Calculated properties

With r²SCAN, we obtain for GaSe (space group C2/m) a hole mass (harmonic mean over directions) of 0.321 m_e. Experimentally, GaSe (phase not stated) has a hole mass of 0.5 m_e (density-of-states, approximate value, p-type, Hall constant). Calculations on monoclinic TiTaO4 (space group P2_1/c, #14) with GGA-PBEsol (remark: doubtful: it includes the strain energy of another functional's geometry) yield a formation energy of -2.95 eV per atom. With MACE-MPA-0+D3(BJ) (machine-learned potential), we obtain for triclinic InGaP6O18 (space group P1, #1) a volume of 12.8 Å³ per atom. Calculations on tetragonal Sc3Y2N5 (space group I4/mmm, #139) with PET-OMat-S (machine-learned potential) yield a formation energy of -1.84 eV per atom. With HSE06@PBE, we obtain for orthorhombic SnSeS (space group Imma, #74) a theoretical band gap of 0.97 eV. In experiments on SnSeS (alloy, P-3m1), the band gap is 1.59 eV (nanostructure, diffuse reflectance). With DFT-LDA, we obtain for neutral Cu on the P site (Cu_{P}) in hexagonal CaCuP (space group P6_3/mmc, #194) (24-atom cell) a density of states within about 0.4 eV of the Fermi level of 0.249 states/eV per atom. With HSEsol, we obtain for the (100) surface of tetragonal AgCuO (space group P4_322, #95) (13.2 Å film) a theoretical band gap of 0.77 eV. Calculations on a two-dimensional crystal of hexagonal BN (space group P-6m2, #187) (4 layers) with r²SCAN+rVV10 (remark: doubtful) yield an ionization potential of 6.11 eV. Calculations on a Pb dopant on an In site (Pb_{In}) (next to 1 As and 3 P) in trigonal In2AlPAs2 (space group P3m1, #156) (1 in 8) with GGA-PBE yield a lattice constant a of 4.241 Å, a lattice constant c of 10.40 Å, a mean distance from the doped site to its 4 nearest neighbours of 2.756 Å and a change in volume per atom of 2.174 %. With PET-MAD-S 1.6+D3(BJ) (machine-learned potential), we obtain for the (010) surface of orthorhombic MgTa2O6 (space group Pmn2_1, #31) (11.0 Å film) a surface energy of 1.50 J/m². Calculations on the (010) surface of monoclinic Ag2PdSn (space group P2_1/m, #11) (4.7 Å film) with GGA-PBEsol yield a mean distance to the nearest neighbour of 2.726 Å, a distance between the film's outermost nuclei of 2.583 Å and a shortest distance between two atoms of 2.650 Å. Calculations on a neutral native Mo interstitial (Mo_{i}) in orthorhombic Mo2SBr2 (space group Cmcm, #63) (30-atom cell, from the pure elements) with PET-OMat-S (machine-learned potential) (remark: doubtful: it includes the strain energy of another functional's geometry) yield a formation energy of 3.34 eV.